1. lithium gallium disulfide (LiGaS2) (P-4m2, No. 115): TM cell volume per atom 19.4 Å^3/atom; vs measured: LiGaS2 (Pna21): volume = 20.01 Å³/atom (diffraction)
2. Y2ZnO4 (Fd-3m, No. 227): MACE-MPA-0 (machine-learned potential) cell volume per atom 14.7 Å^3/atom
3. WHfSc2O (P4/mmm, No. 123): CHGNet 0.3.0 (machine-learned potential) cell volume per atom 17.3 Å^3/atom
4. Cu2InAlSe4 (I-4), +0.75% biaxial strain in the (001) plane: PBEsol cell volume per atom 22.7 Å^3/atom
5. antiperovskite TlY3C: PET-OMAD-S (machine-learned potential) cell volume per atom 23.0 Å^3/atom
6. SiAsS (P-1, No. 2), under uniaxial strain of -1.2% in the [100] direction: PET-MAD-S 1.6+D3(BJ) (machine-learned potential) cell volume per atom 23.0 Å^3/atom
7. ZnCd3S3Te (Pm, No. 6): LDA cell volume per atom 25.0 Å^3/atom
8. AlTaO4 (F-43m): LDA cell volume per atom 23.2 Å^3/atom; vs measured: AlTaO4 (C2/m): volume = 11.73 Å³/atom (diffraction)
9. Zn2Cd3S4Se (R3m, No. 160): BEEF-vdW cell volume per atom 24.8 Å^3/atom
10. AlInSbBi (Pmm2, No. 25), biaxially strained by -1.6% in the (010) plane: r²SCAN cell volume per atom 33.0 Å^3/atom
11. BaP (Immm): B1WC cell volume per atom 33.8 Å^3/atom
12. SnSrAg2Cl6 (R3, No. 146): PBEsol cell volume per atom 26.6 Å^3/atom
13. Pd5Os (Cmmm, No. 65): MACE-MPA-0 (machine-learned potential) cell volume per atom 15.1 Å^3/atom
14. AlBN2 (Pmc21, No. 26), under 6 GPa: WC cell volume per atom 7.9 Å^3/atom
15. rock-salt BaO (Fm-3m): PBEsol cell volume per atom 20.7 Å^3/atom
16. Al3NPAs (Imm2, No. 44), biaxially strained by -1% in the (001) plane: vdW-DF3-opt2 cell volume per atom 17.2 Å^3/atom